Computed values

* Zr$_{2}$NbSe$_{6}$ (C2/m, no. 12): rVV10 volume 25.4 Å³ per atom
* Tl$_{3}$SeF (P2$_{1}$/m, no. 11): PET-MAD-S 1.6 (machine-learned potential) volume 28.9 Å³ per atom
* La$_{3}$AuZn$_{2}$ (P4/mmm, no. 123): DFT (PBEsol) volume 25.3 Å³ per atom
* HfZrS$_{3}$Se (C2/m, no. 12): r2SCAN+D3(BJ) volume 23.3 Å³ per atom
* Sc$_{3}$Ag$_{2}$RhGe$_{3}$ (Amm2, no. 38): r2SCAN meta-GGA volume 17.7 Å³ per atom
* monoclinic manganese metagermanate: HSE06 hybrid DFT (remark: not the ground state) volume 12.0 Å³ per atom [expt.: MnGeO3 (Pbca): volume 12.20 Å³/atom (diffraction)]
* WMo2STe5 (Cm): rev-vdW-DF2 volume 24.5 Å³ per atom
* KZrF$_{5}$ (Immm, no. 71): DFT (PBEsol) volume 20.2 Å³ per atom [expt.: KZrF5 (P-1): volume 13.64 Å³/atom (293 K, diffraction)]